NaBiS2 in R-3m, uniaxial strain ε = +2% along [11-20]
functional: HSE03
theoretical direct gap Eg,dir: 2.068 eV
measured: NaBiS2 (alloy, Fm-3m): band gap 1.4 eV (nanostructure, optical absorption)

ordered Ga0.5Al0.5Sb in R3m, uniaxial strain ε = -3% along [11-20]
functional: PBE0@PBE
theoretical direct gap Eg,dir: 1.516 eV

CsPbF2I in Pmmm
functional: GGA-PBE
theoretical direct gap Eg,dir: 3.055 eV

α-BiFeO3
functional: GGA-PBE
theoretical direct gap Eg,dir: 1.042 eV

ordered Sc0.5Ga0.5N in P3m1
functional: GGA-PBEsol
theoretical direct gap Eg,dir: 2.273 eV

ordered Mg0.75Zn0.25O in Pm-3m, uniaxially strained by +1% along [110], zero transverse strain
functional: HSE06@PBE
theoretical direct gap Eg,dir: 4.731 eV

ordered AlTe0.25Se0.5S0.25 in P3m1
functional: PBE0
theoretical direct gap Eg,dir: 2.796 eV

ordered Na0.5Li0.5BF4 in Amm2
functional: PBE+D3(BJ)
theoretical direct gap Eg,dir: 8.461 eV